DFT results

formula & symmetry & system & functional & remark & result & observed \\
\hline
Zr$_{3}$NbMg$_{2}$C$_{2}$ & P$\bar{3}$m1 & ordered P3m1 structure with 0% unlike-atom pairs & OFR2 & doubtful: it includes the strain energy of another functional's geometry & formation energy -0.49 eV per atom & - \\
PtCo$_{5}$ & P$\bar{6}$2m & - & PBEsol & - & volume 11.2 Å³ per atom & - \\
RbYbS2 & P63/mmc & - & r2SCAN & doubtful: two programs disagree under PBEsol; 4f levels left out & calculated band gap 2.80 eV & - \\
ordered Hf$_{0.5}$Zr$_{0.5}$S$_{1.5}$Se$_{0.5}$ & Cm & - & rev-vdW-DF2 & - & hole mass (harmonic mean over directions) 0.410 m_e & - \\
CdPb4S4Se & R3m & on the lattice of MgPb4S4Se & TPSS & - & hole mass (harmonic mean over directions) 0.244 m_e & - \\
InGeTe$_{3}$ & R$\bar{3}$ & -4.5% (0001) biaxial strain & HSE06+D3 & - & strain normal to the (0001) plane 2.154 % & - \\
Ni$_{2}$BiSbO$_{8}$ & Imm2 & - & r2SCAN & - & formation energy -1.11 eV per atom & - \\
Ni$_{3}$P & P6$_{3}$22 & - & MACE-MPA-0 (machine-learned potential) & - & volume 12.4 Å³ per atom & Ni3P (I-4): volume 10.98 Å³/atom (diffraction) \\
BaLaTi$_{2}$N$_{5}$ & P4/mmm & - & vdW-DF3-opt2 & - & volume 14.2 Å³ per atom & - \\
NiAgCu$_{12}$Ge$_{2}$ & Imm2 & -3.6% (001) biaxial strain & r2SCAN & - & lattice constant a 4.987 Å; lattice constant b 8.137 Å; lattice constant c 9.313 Å; density 9.441 g/cm³; mean distance to the nearest neighbour 2.464 Å; shortest distance from Cu to its first shell of neighbours 2.433 Å & - \\
Al$_{2}$Ge$_{2}$O$_{7}$ & C2/c & - & MACE-MPA-0 (machine-learned potential) & - & volume 11.9 Å³ per atom & volume 11.39 Å³/atom (diffraction) \\
ReMo3S6Te2 & Imm2, orthorhombic & - & rev-vdW-DF2 & - & volume 19.5 Å³ per atom & - \\
W2Re3S6Se4 & Cm & at 2 GPa & HLE17 & - & density of states within about 0.4 eV of the Fermi level 0.391 states/eV per atom & - \\
Ti5Ta & P-62m & +2.4% uniaxial strain along [0001] & EAM (force field) & - & volume 18.0 Å³ per atom & - \\
CaSiBr$_{6}$ & R$\bar{3}$ & - & M08-SO & - & calculated band gap 5.58 eV & - \\
SO$_{2}$Cl$_{2}$ & Fdd2 & - & HSE06+BSE & - & binding energy of the lowest direct exciton 3.132 eV; energy of the lowest bright exciton 4.649 eV; refractive index at 589 nm with excitons 1.708 & - \\
TiCoGe & P$\bar{6}$2m & at 2.5 GPa & MS1 & - & density of states within about 0.2 eV of the Fermi level 0.511 states/eV per atom; spin polarisation near the Fermi level -3.27 %; largest spin moment on one atom 0.939 μB & - \\
CrAl & Pm$\bar{3}$m & - & CHGNet 0.3.0 (machine-learned potential) & not the ground state & bulk modulus 119 GPa & - \\
ordered Na$_{0.5}$Li$_{0.5}$BC & P$\bar{6}$m2 & +1% [0001] uniaxial strain & HSE06@PBE & - & calculated smallest direct gap 1.851 eV & - \\
C6H6IP & P21/m & - & HSE06+D3 & - & volume 14.1 Å³ per atom & - \\
Ba$_{3}$Mn$_{2}$O$_{5}$ & Immm & - & PBEsol & - & volume 16.0 Å³ per atom & - \\
C$_{22}$H$_{12}$Se$_{4}$ & P$\bar{1}$ & - & LDA & - & formation energy 0.12 eV per atom & - \\
ordered InP$_{0.2}$As$_{0.8}$ & Imm2 & - & MACE-MPA-0 (machine-learned potential) & - & bulk modulus 56 GPa & - \\
MgY$_{2}$Se$_{4}$ & Ama2 & - & PBEsol & - & density 3.859 g/cm³; mean distance to the nearest neighbour 2.635 Å; lattice constant a 8.468 Å; lattice constant c 12.71 Å & - \\
Sb2Al2NAs3 & P-4m2 & - & TM & - & density of states within about 0.2 eV of the Fermi level 0.394 states/eV per atom & - \\
ordered Ga$_{0.5}$Al$_{0.5}$S & P$\bar{6}$m2 & - & r2SCAN+D3(BJ) & - & volume 21.5 Å³ per atom & - \\
TaV6 & I4/mmm & - & PBEsol & - & lowest optical phonon at the zone centre (negative if imaginary) 43.85 cm⁻¹ & - \\
CoPt$_{4}$Ni$_{2}$Cu & P4mm & - & PET-OMat-S (machine-learned potential) & - & elastic constant C44 101.0 GPa; Poisson's ratio (Hill average) 0.319; longitudinal speed of sound in a polycrystal 4.402 km/s; transverse speed of sound in a polycrystal 2.271 km/s; elastic Debye temperature 318.1 K & - \\
SBr3 & Cm & - & PET-OMAD-S+D3(BJ) (machine-learned potential) & - & volume 26.2 Å³ per atom & - \\
RuAgF$_{6}$ & R$\bar{3}$ & -1.2% [0001] uniaxial strain & HSE06 & doubtful & hole mass (harmonic mean over directions) 2.057 m_e & - \\
Mn3IrRhS8 & Cm & at 4 GPa & PBEsol & - & lattice constant a 11.52 Å; lattice constant b 6.764 Å; lattice constant c 5.686 Å; density 5.610 g/cm³; mean distance to the nearest neighbour 2.315 Å; mean distance from the S site to its first shell of neighbours 2.343 Å & - \\
W & Fd$\bar{3}$m & +2.25% (001) biaxial strain & EAM (force field) & - & volume 17.3 Å³ per atom & unstrained W (Im-3m): volume 15.85 Å³/atom (diffraction) \\